Calculated properties

Formula; Symmetry; Case; Functional; Remark; Result; lab value
Sr2CaSbBrCl2; P4/mmm; -; r2SCAN; -; ΔH_f -2.2 eV per atom; -
Al4NP2As; R3m; -; GFN1-xTB (tight binding); without LO-TO splitting; maximum zone-center phonon frequency (no LO-TO splitting) 561 cm-1; -
K3InBr4; I4/mmm; +2.4% biaxial strain parallel to (001); r2SCAN; -; strain along the (001) plane normal -0.661 %; -
LiSbTe2; R-3m; -; r2SCAN; -; average volume per atom 29 Å^3/atom; -
SnPb3; Pm-3m; -; PBEsol; -; ΔH_f 0.0 eV per atom; -
CaPdF6; Fm-3m; +3% biaxial strain in the (111) plane; r²SCAN+D3(BJ); -; "E_strain 3.964 meV/atom; average in-plane stress (tensile positive) 1.221 GPa"; -
ordered Mg0.4Cd0.6Se; I-4m2; -0.5% biaxial strain parallel to (001); optB86b-vdW; -; theoretical E_g^dir 1.192 eV; -
ZrTaTi2Si4; Pm; -; AM05; -; ΔH_f -0.8 eV per atom; -
SrMgCu2Hg2; P-3m1; -; PBEsol; -; average volume per atom 21 Å^3/atom; -
BaMn2Sn2; I4/mmm; -; r2SCAN; -; ΔH_f -0.5 eV per atom; -
KAs4O6Br; P6/mmm; -; r2SCAN; -; theoretical band gap E_g 3.5 eV; -
MnTe (manganese(II) telluride); Cmc21; +1.6% strain applied along the [100] axis; optB88-vdW+U; -; average volume per atom 33 Å^3/atom; unstrained MnTe (P63/mmc): volume 24.89 Å³/atom (diffraction)
ordered Ba0.5Sr0.5Cu2O3; C2/m; -; r2SCAN; -; "mass density 5.648 g cm⁻³; ⟨d_NN⟩ 2.011 Å; length of lattice vector a 7.931 Å; b-axis lattice constant 7.434 Å; lattice parameter c 6.070 Å; conventional unit-cell parameter β 109.1 deg"; -
LaAg5; F-43m; -; HSE06; -; theoretical band gap E_g 0.0 eV; -
YGaF6; Fm-3m; +2% biaxial strain parallel to (001); PBEsol; -; average volume per atom 17 Å^3/atom; -
ordered CsSr0.5Ca0.5Cl3; Fm-3m; -; PBEsol; -; "Poisson's ratio from the Hill-averaged bulk and shear moduli 0.295; polycrystalline longitudinal sound velocity 3.664 km s⁻¹; polycrystalline shear wave velocity 1.977 km s⁻¹; Debye temperature (elastic) 205.0 K"; -
MgZn2Al2O6; R3m; -; r²SCAN+D3(BJ); -; "one-third of the trace of the high-frequency dielectric tensor 3.340; directionally averaged long-wavelength refractive index 1.827; birefringence n_∥ − n_⊥ relative to the optic axis 0.009"; -
ScTiRuFe; F-43m; -; LDA; -; "near-Fermi-level density of states (DOS, window half-width ≈ 0.2 eV) 0.982 states/eV per atom; average Fermi velocity 3.441 10⁵ m/s; largest single-site spin moment (m_max) 0.001 μB"; -
fcc iridium; Fm-3m; -; PET-OMAD-S (machine-learned potential); -; average volume per atom 14 Å^3/atom; volume 14.15 Å³/atom (diffraction)
WMo2S2Se4; Cm; -1.2% strain applied along the [010] axis; rVV10; -; "E_strain 1.567 meV/atom; uniaxial stress σ (positive in tension) -2.076 GPa"; -
CuInSn; P4/nmm; -; PBEsol; -; Debye temperature (elastic) 221.3 K; -
CsHF; C2/m; +1.5% strain applied along the [100] axis; PET-OMAD-S (machine-learned potential); -; average volume per atom 23 Å^3/atom; -
AsP; P-3m1; pressurized to 4 GPa; rVV10; -; average volume per atom 21 Å^3/atom; -
LaBiAl2O6; Imm2; -3% uniaxial strain along [100]; HSE06; without LO-TO splitting; maximum zone-center phonon frequency (no LO-TO splitting) 791 cm-1; -
VZnAl2; I-4m2; -; PET-OMat-S (machine-learned potential); without LO-TO splitting; maximum zone-center phonon frequency (no LO-TO splitting) 353 cm-1; -
Nb3Sb; Pm-3n; +2.4% biaxial strain in the (110) plane; r2SCAN; -; "mass density 8.788 g cm⁻³; ⟨d_NN⟩ 2.726 Å; shortest Nb–neighbor distance in the first coordination shell 2.631 Å; maximum first-shell bond length around niobium 3.319 Å; strain along the (110) plane normal -1.984 %"; unstrained Nb3Sb (β-W, Pm-3n): density 9.126 g/cm³
Pd5CdAs; P4/mmm; -; HSE06; -; theoretical band gap E_g 0.0 eV; -
TiSnS4; P3m1; -; rVV10; -; lowest optical phonon frequency at Γ (imaginary shown as negative) -45.74 cm-1; -
ZrSSe; P21/m; -; optPBE-vdW; -; average volume per atom 25 Å^3/atom; -
Al4SiO8; C2/m; -; N12; -; "one-third of the trace of the high-frequency dielectric tensor 2.954; directionally averaged long-wavelength refractive index 1.719"; Al4SiO8 (2:1 mullite, Pbam): refractive index 1.66 (approximate average index)
Zr6CdGa; Pm-3; -; r2SCAN; -; bulk resistivity at room temperature 30 μΩ·cm; -
AlAsSnSe; P3m1; -; optB88-vdW; -; lowest optical phonon frequency at Γ (imaginary shown as negative) 54.43 cm-1; -